Simulation summary

compound	symmetry	case	functional	remark	result	measured
Ir3Co4Ru	Cm	-	PET-OMat-S (machine-learned potential)	-	lowest zone-center optical phonon frequency (negative if imaginary) 82.19 cm-1	-
Nb3VO8	Pmmm	-	SevenNet-l3i5 (machine-learned potential)	-	lowest zone-center optical phonon frequency (negative if imaginary) -89.79 cm-1	-
Na2CrO4	R-3	-0.5% biaxial strain in the (0001) plane	PBEsol	-	lowest zone-center optical phonon frequency (negative if imaginary) 40.44 cm-1; average electronic part of the relative permittivity 2.658; long-wavelength refractive index n∞ averaged over polarisation directions 1.630; birefringence (ne − no) 0.003	unstrained Na2CrO4 (Cmcm): refractive index = 1.788 (powder, at 589 nm, greatest principal value, grain immersion in white light)
ScPt2Zn	Fm-3m	-	PBEsol	-	lowest zone-center optical phonon frequency (negative if imaginary) 88.32 cm-1	-
Ti5WIr4	P4/mmm	-	MACE-MPA-0 (machine-learned potential)	-	lowest zone-center optical phonon frequency (negative if imaginary) 48.73 cm-1	-
Zr2TiNi2Si3	Cmc21	-	MACE-MPA-0 (machine-learned potential)	-	lowest zone-center optical phonon frequency (negative if imaginary) 80.58 cm-1	-
TiMnRhGe	F-43m	-	BEEF-vdW	-	lowest zone-center optical phonon frequency (negative if imaginary) 208.8 cm-1	-
Li3NpSe4	Fmmm	-	SevenNet-l3i5 (machine-learned potential)	-	lowest zone-center optical phonon frequency (negative if imaginary) 56.20 cm-1	-
Ti3Co2Al3	P-62m	-	PBEsol	-	lowest zone-center optical phonon frequency (negative if imaginary) 161.3 cm-1	-
BaMoBiO6	P312	-	PET-OMat-S (machine-learned potential)	-	lowest zone-center optical phonon frequency (negative if imaginary) 54.35 cm-1	-
Mg4Au3In	P4/mmm	-	PET-OMat-S (machine-learned potential)	-	lowest zone-center optical phonon frequency (negative if imaginary) 37.29 cm-1	-
MnNi2	Immm	-	SevenNet-l3i5 (machine-learned potential)	not the ground state	lowest zone-center optical phonon frequency (negative if imaginary) 135.6 cm-1	-